Calculated properties

SevenNet-0 (machine-learned potential) predicts that HfSiC2 in P6_3mc has an enthalpy of formation of -0.24 eV/atom.

PET-OMAD-S (machine-learned potential) gives BiGeSbTe4 in I-4m2 (remark: without LO-TO splitting) a highest phonon wavenumber at q = 0 (without LO–TO splitting) of 113 cm^-1.

PET-OMat-S (machine-learned potential) gives MoTa2C3 in C2/m an average volume per atom of 11.0 Å^3/atom.

PBE+U predicts that BaCoAlF7 in C2/c has a unit-cell edge length a of 9.415 Å, a cell parameter along the b axis of 9.408 Å, a c-axis lattice parameter of 7.384 Å and a conventional unit cell angle β of 122.4 deg.

PET-OMat-S (machine-learned potential) predicts that AlLiS2 in R3m (cell parameters taken from LiAlSe2) (remark: without LO-TO splitting) has a highest phonon wavenumber at q = 0 (without LO–TO splitting) of 522 cm^-1.

PBE predicts that YGa4N5 in R-3m has a computed minimum vertical band gap of 0.695 eV.

PBEsol gives Al6Cu5Rh in Pmmm an enthalpy of formation of -0.36 eV/atom.

TPSS predicts that Ga2La in P6/mmm has an enthalpy of formation of -0.74 eV/atom. In experiments on Ga2La (P6/mmm), the formation enthalpy is -208 kJ/mol (give or take 0.025, by direct synthesis calorimetry).

LAK gives ordered CdSe0.25S0.25Te0.5 in Pm ((001) plane strained biaxially by +2.4%, remaining dimensions unchanged) a computed minimum vertical band gap of 0.590 eV.

HSE06@PBE predicts that AuLi2F5 in Cmcm has a computed electronic band gap of 3.19 eV.

PBEsol gives NiAs-type SnPt in P6_3/mmc (-2% axial strain in the [1-100] direction) an average volume per atom of 19.9 Å^3/atom. In the lab, unstrained SnPt (P63/mmc) shows a volume of 19.91 Å³/atom (diffraction).

PBEsol predicts that wurtzite CdSe (+2% axial strain in the [0001] direction) has an average lateral strain of -0.624 %.

PET-MAD-S 1.6 (machine-learned potential) predicts that a nanosheet of ordered W0.5Mo0.5Se2 (+1.5% in-plane uniaxial strain perpendicular to the shortest lattice vector) has an elastic strain energy of 2.323 meV atom⁻¹ and a uniaxial stress (tension positive) of 1.553 N/m.

PBEsol predicts that CoMnSc in Imma (remark: not the ground state) has a magnetic moment of 0.39 μ_B/atom.

GFN1-xTB (tight binding) predicts that SnSi4C5 in P3m1 has a K_0 of 199 GPa.

r2SCAN predicts that ordered Ge0.25Si0.75O2 in P321 (ordered P321 structure with 50% unlike-atom pairs) has an average volume per atom of 16.1 Å^3/atom.

optB88-vdW predicts that Hf4ZrC4O in R3m has a mean density of states in a window of roughly ±0.2 eV centred on E_F of 0.273 states/eV per atom.

r2SCAN+D3(BJ) gives ordered Sb2S1.5Te1.5 in C2/m ((001) plane strained biaxially by +2%, remaining dimensions unchanged) a computed electronic band gap of 0.00 eV.

PBE gives double perovskite MoZnBa2O6 a density of 6.430 g/cc, a ⟨d_NN⟩ of 2.152 Å, a unit-cell edge length a of 8.191 Å and an average distance from the Mo site to its 6 nearest neighbors of 1.939 Å. When it is measured, a = 8.103 Å.

HSEsol gives LuLaCO in R3m (+3% axial strain in the [0001] direction) (remark: doubtful: the step to a band edge, which was taken from another method's bands, may not hold here) a computed electronic band gap of 0.81 eV.

PBE predicts that Zr5C2N3 in R-3m ((0001)-plane biaxial strain: -1.5%) has a mean density of states in a window of roughly ±0.2 eV centred on E_F of 0.258 states/eV per atom, an elastic strain energy of 9.212 meV atom⁻¹ and an average in-plane stress (tensile positive) of -7.784 GPa.

PBE gives cubic InN ((001)-plane biaxial strain: -0.8%) an average volume per atom of 16.2 Å^3/atom. When unstrained InN (P63mc) is measured, the volume is 15.39 Å³/atom (diffraction).

r2SCAN predicts that CrMoO6 in Amm2 ((001)-plane biaxial strain: +1.5%) has a distance from Cr to its farthest first-shell neighbor of 1.785 Å and a (001) out-of-plane strain of -1.750 %.

HSE06 predicts that a nanosheet of VHfS4 (-1.6% in-plane uniaxial strain perpendicular to the shortest lattice vector) has a computed electronic band gap of 0.00 eV.

PET-OMat-S (machine-learned potential) gives ordered Ga0.75Al0.25As0.75Sb0.25 in Pm a lowest q = 0 optical phonon frequency ν_opt (minus sign if imaginary) of 46.36 cm^-1.

vdW-DF-C09 gives MnLa2Ba2O6 in I4/mmm (remark: doubtful) a mean density of states in a window of roughly ±0.4 eV centred on E_F of 0.196 states/eV per atom and a DOS spin polarization near E_F of -36.21 %.

r2SCAN predicts that rock-salt SnS (cell parameters taken from SnSe) has a longitudinal sound velocity v_l (polycrystalline) of 3.997 km s⁻¹, a S-wave velocity of the polycrystalline material of 2.432 km s⁻¹ and an elastic-constant Debye temperature T_D of 265.9 K. As measured, unstrained SnS (Pnma) has a longitudinal speed of sound of 3715 m/s (ultrasonic pulse echo), a transverse speed of sound of 1701 m/s, or 1.701 km/s (ultrasonic pulse echo) and a Debye temperature of 190 K (effective lattice temperature seen by Sn, high-temperature region, 119Sn Mössbauer recoil-free fraction).

PBE+D3(BJ) predicts that ZrHf2SSe5 in P3m1 ((0001)-plane biaxial strain: +1.6%) (remark: without LO-TO splitting) has a highest phonon wavenumber at q = 0 (without LO–TO splitting) of 302 cm^-1.

PET-OMat-S (machine-learned potential) gives Pd3Zr2Ba2O8 in I4/mmm a lowest q = 0 optical phonon frequency ν_opt (minus sign if imaginary) of -285.9 cm^-1.

LDA predicts that NbTa in P4/mmm has a mean density of states in a window of roughly ±0.2 eV centred on E_F of 1.119 states/eV per atom and an average v_F of 5.847 10⁵ m/s.

r2SCAN predicts that ZrSe2 in P-3m1 has a computed electronic band gap of 0.32 eV. When it is measured, the band gap is 1.2 eV (1T).

SevenNet-l3i5 (machine-learned potential) predicts that ordered CuIn0.5Al0.5Te2 in I-4 has an elastic stiffness c44 of 26.83 GPa, a polycrystalline Poisson's ratio ν (Hill average) of 0.318, a longitudinal sound velocity v_l (polycrystalline) of 3.617 km s⁻¹, a S-wave velocity of the polycrystalline material of 1.870 km s⁻¹ and an elastic-constant Debye temperature T_D of 201.6 K.